With r2SCAN meta-GGA, we obtain for BaCaZr$_{2}$O$_{6}$ (P4/mmm) an a-axis lattice constant of 4.160 Å, a c of 8.316 Å, a calculated density of 5.258 g/cm^3, an avg. NN distance r$_{NN}$ of 2.237 Å and an average distance d$_{avg}$ from Ca to the 12 nearest atoms of 2.900 Å.
Calculations on a substitutional Cd impurity at the Ag site in BaAgAs (P6$_{3}$/mmc) (1 in 8) with DFT (PBE) yield an a-axis lattice constant of 4.663 Å, a c of 9.171 Å, a ⟨d⟩ from the doped site to its 3 NNs of 2.721 Å and a ΔV$_{atom}$/V$_{atom}$ of 0.992 %.
With DFT (PBE), we obtain for LiTiO$_{2}$ (I4$_{1}$/amd) an a-axis lattice constant of 4.071 Å and a c of 8.501 Å.
With DFT (PBEsol), we obtain for a substitutional O impurity at the N site (next to 1 Al and 3 Ga) in Ga$_{3}$AlN$_{3}$P (P3m1) (1 in 12) an a-axis lattice constant of 3.331 Å, a c of 10.97 Å, a ⟨d⟩ from the doped site to its 4 NNs of 2.049 Å and a ΔV$_{atom}$/V$_{atom}$ of 1.257 %.
With DFT (PBE), we obtain for N substituting for C (next to 4 Si) in TaSiC2 (P63mc) (4.17% N) an a-axis lattice constant of 3.224 Å, a c of 21.96 Å, a ⟨d⟩ from the doped site to its 4 NNs of 1.981 Å and a ΔV$_{atom}$/V$_{atom}$ of -0.455 %.
Calculations on a substitutional Hf impurity at the Ti site in TiWAl$_{4}$ (Amm2) (16.7% Hf) with DFT (PBE) yield an a-axis lattice constant of 4.068 Å, a b of 3.864 Å, a c of 11.99 Å, a ⟨d⟩ from the doped site to its 12 NNs of 2.865 Å and a ΔV$_{atom}$/V$_{atom}$ of 1.012 %.
Calculations on VCoSi (F$\bar{4}$3m) with DFT (PBE) yield an a-axis lattice constant of 5.417 Å.
With PBE+D3(BJ), we obtain for BiSbSTe$_{2}$ (R3m) an a-axis lattice constant of 4.197 Å, a c of 28.93 Å, a calculated density of 6.978 g/cm^3, an avg. NN distance r$_{NN}$ of 2.927 Å and a mean interlayer distance of 9.642 Å.
Calculations on Si substituting for Ga (site 2 of 3) in InGaN2 (Cm) (1 in 9) with r2SCAN meta-GGA yield an a-axis lattice constant of 12.48 Å, a b of 3.336 Å, a c of 7.929 Å, a ⟨d⟩ from the doped site to its 4 NNs of 1.803 Å and a ΔV$_{atom}$/V$_{atom}$ of -0.476 %.
With r2SCAN+D3(BJ), we obtain for a substitutional I impurity at the S site (site 1 of 3) in Pt$_{4}$S$_{3}$Se$_{5}$ (P3m1) (1 in 9) an a-axis lattice constant of 3.674 Å, a c of 21.27 Å, a ⟨d⟩ from the doped site to its 3 NNs of 2.771 Å and a ΔV$_{atom}$/V$_{atom}$ of 3.137 %.
With DFT (PBE), we obtain for Hg$_{2}$ZnTe$_{3}$ (Imm2) an a-axis lattice constant of 4.587 Å, a b of 13.75 Å, a c of 6.502 Å, a calculated density of 6.878 g/cm^3, an avg. NN distance r$_{NN}$ of 2.747 Å and an average distance d$_{avg}$ from Te to the 4 nearest atoms of 2.813 Å.
With DFT (PBE), we obtain for LaMnSi$_{2}$ (Cmcm) an a-axis lattice constant of 4.159 Å, a b of 17.72 Å, a c of 4.028 Å, a calculated density of 5.595 g/cm^3, an avg. NN distance r$_{NN}$ of 2.565 Å and a smallest interatomic separation of 2.371 Å. In the lab, it shows a = 4.191, b = 17.68, c = 4.073 Å (293 K, diffraction, on the paper's own axes).
Calculations on Bi substituting for S in Pb2SSe (R-3m) (1 in 7) with DFT (PBEsol) yield an a-axis lattice constant of 4.269 Å, a c of 20.92 Å, a ⟨d⟩ from the doped site to its 6 NNs of 3.123 Å and a ΔV$_{atom}$/V$_{atom}$ of 1.798 %.
Calculations on Sr$_{2}$TiSnO$_{6}$ (I4/m) with DFT (PBEsol) yield an a-axis lattice constant of 5.577 Å, a c of 8.024 Å, a calculated density of 5.825 g/cm^3, an avg. NN distance r$_{NN}$ of 2.089 Å and a smallest interatomic separation of 1.952 Å.
Calculations on TaNbC$_{2}$ (P$\bar{6}$m2) with DFT (PBE) yield an a-axis lattice constant of 3.055 Å, a c of 5.749 Å, a calculated density of 10.65 g/cm^3, an avg. NN distance r$_{NN}$ of 2.273 Å and a smallest interatomic separation of 2.270 Å.
With DFT (PBE), we obtain for a substitutional Ga impurity at the Si site (site 3 of 4) in silicon(IV) oxide (C2) (25% Ga) an a-axis lattice constant of 8.106 Å, a b of 12.13 Å, a c of 5.025 Å, a ⟨d⟩ from the doped site to its 4 NNs of 1.841 Å and a ΔV$_{atom}$/V$_{atom}$ of 8.785 %.
Calculations on rock-salt InN (Fm-3m) with DFT (PBE) yield an a-axis lattice constant of 4.708 Å, a calculated density of 8.198 g/cm^3, an avg. NN distance r$_{NN}$ of 2.354 Å and an average distance d$_{avg}$ from In to the 6 nearest atoms of 2.354 Å. In experiments on InN (wurtzite, P63mc), the density is 6.88 g/cm³ (300 K).
Calculations on Sn$_{2}$Si$_{3}$C$_{2}$Ge$_{3}$ (R3m) with DFT-LDA yield an a-axis lattice constant of 3.701 Å, a c of 46.84 Å, a calculated density of 5.052 g/cm^3, an avg. NN distance r$_{NN}$ of 2.183 Å and a smallest interatomic separation of 1.884 Å.
With r2SCAN+D3(BJ), we obtain for alpha-gallium germanium telluride an a-axis lattice constant of 4.051 Å and a c of 35.05 Å. Measurements on GaGeTe (R-3m) find a = 4.048, c = 34.734 Å (alpha, trigonal layered, 300 K, powder XRD).
With DFT (PBEsol), we obtain for Cr substituting for Mo (next to 12 Co, 3 Mo and 1 Ta) in TaNbMo2Co8 (P3m1) (1 in 6) an a-axis lattice constant of 4.649 Å, a c of 7.597 Å, a ⟨d⟩ from the doped site to its 16 NNs of 2.728 Å and a ΔV$_{atom}$/V$_{atom}$ of -0.407 %.
With DFT (PBEsol), we obtain for a substitutional Bi impurity at the Ge site in GeSi$_{2}$N$_{4}$ (Cc) (1 in 4) an a-axis lattice constant of 6.603 Å, a b of 9.543 Å, a c of 5.750 Å, a ⟨d⟩ from the doped site to its 4 NNs of 2.155 Å and a ΔV$_{atom}$/V$_{atom}$ of 4.898 %.
Calculations on Sc$_{2}$TaNbN$_{4}$ (P$\bar{6}$m2) with DFT (PBE) yield an a-axis lattice constant of 3.077 Å, a c of 10.63 Å, a calculated density of 7.999 g/cm^3, an avg. NN distance r$_{NN}$ of 2.217 Å and a smallest interatomic separation of 2.215 Å.
With DFT (PBEsol), we obtain for SnGe$_{2}$C$_{3}$ (Cc) an a-axis lattice constant of 5.776 Å, a b of 10.02 Å and a c of 5.764 Å.
With DFT (PBEsol), we obtain for indium monoarsenide an a-axis lattice constant of 6.093 Å, a calculated density of 5.572 g/cm^3, an avg. NN distance r$_{NN}$ of 2.638 Å and an average distance d$_{avg}$ from As to the 4 nearest atoms of 2.638 Å. When InAs (F-43m) is measured, a = 6.058 Å (zincblende, ambient conditions) and the density is 5.67 g/cm³.